Simulation summary

Ni2AgZn (space group P4/mmm), at 6 GPa by SOGGA -> volume 11.9 Å³ per atom
TaNb2N3 (space group P4/mmm) by DFT (PBEsol) -> volume 12.5 Å³ per atom
RbTlO (space group R3m) by hybrid DFT (HSE06) -> volume 24.6 Å³ per atom
HfZr5Ga3N3 (space group Cm) by hybrid DFT (HSE06) -> volume 15.9 Å³ per atom
Mg2LaAg (space group F-43m) by SevenNet-l3i5 (machine-learned potential) -> volume 25.2 Å³ per atom
AgAuIn2Se4 (space group I-4) by DFT (r2SCAN) -> volume 27.9 Å³ per atom
AlB2-type calcium disilicide, at 2.5 GPa by HISS -> volume 19.5 Å³ per atom; vs lab value: CaSi2 (P-3m1) at ambient pressure: volume 22.25 Å³/atom (diffraction)
SrLi2SiTe4 (space group I-42m), (001)-plane biaxial strain: +0.8% by MACE-MPA-0 (machine-learned potential) -> volume 30.3 Å³ per atom
Pb4SnS3TeSe (space group Imm2) by revPBE0 -> volume 29.5 Å³ per atom
ordered RbAu3Si0.5Ge0.5 (space group R3m) by PET-OMat-S (machine-learned potential) -> volume 24.8 Å³ per atom
orthorhombic platinum monogermanide by DFT (r2SCAN) -> volume 16.4 Å³ per atom; vs lab value: volume 16.14 Å³/atom (diffraction)
Cd2Ni3Si (space group R-3m) by mBEEF -> volume 13.5 Å³ per atom
LaY (space group P4/mmm) by PET-OMAD-S (machine-learned potential) -> volume 32.6 Å³ per atom
YZrCu2Ga2 (space group P-6m2) by DFT (PBEsol) -> volume 17.4 Å³ per atom
InAlSb2 (space group R3m), +0.75% biaxial strain in the (0001) plane by DFT (r2SCAN) -> volume 32.6 Å³ per atom
hexagonal germanium dioxide, (0001)-plane biaxial strain: +1.5% by r2SCAN+D3(BJ) -> volume 13.6 Å³ per atom; vs lab value: unstrained GeO2 (P3121): volume 13.54 Å³/atom (298 K, diffraction)
β-Ti3Au by DFT (PBEsol) -> volume 16.0 Å³ per atom; vs lab value: volume 16.54 Å³/atom (diffraction)
CoNiO3 (space group R-3) by CHGNet 0.3.0 (machine-learned potential) -> volume 9.4 Å³ per atom
ordered In0.5Ga0.5S0.5Te0.5 (space group P3m1) by rVV10 -> volume 29.4 Å³ per atom
ordered W0.5Mo0.5Al5 (space group P312) by SG4 -> volume 15.1 Å³ per atom
BaAg3In (space group I4mm) by rev-vdW-DF2 -> volume 26.0 Å³ per atom
RuAuZn2 (space group P4/mmm) by DFT (PBEsol) -> volume 14.1 Å³ per atom
1T-VSe2 (space group P-3m1) by DFT (LDA) (remark: doubtful) -> volume 18.1 Å³ per atom
ScCoFeGe2 (space group I-4m2), (001)-plane biaxial strain: -1.5% by r2SCAN+rVV10 -> volume 14.3 Å³ per atom